Computed values

At the r2SCAN meta-GGA level, Ca5B3O9F in No. 8 (uniaxial [010] strain of -0.75%) shows a lattice constant a of 8.141 Å, a lattice constant b of 15.92 Å, a lattice constant c of 3.540 Å, a density of 2.917 g/cm³, a mean distance to the nearest neighbour of 1.687 Å and a shortest distance from F to its first shell of neighbours of 2.357 Å. When Ca5B3O9F (Cm) is measured, a = 8.129, b = 16.051, c = 3.539 Å (diffraction structure determination, on the paper's own axes).
At the DFT (PBEsol) level, HfZr2AlC4 in No. 47 (remark: without LO-TO splitting) shows a highest zone-center phonon frequency of 672 cm⁻¹.